formula	functional	remark	ω_max(Γ) [cm^-1]	measured
low quartz (silicon(IV) oxide)	DFT (LDA)	without LO-TO splitting	1106	highest zone-centre phonon 1157 cm⁻¹ (1.5 K, infrared reflectivity fit)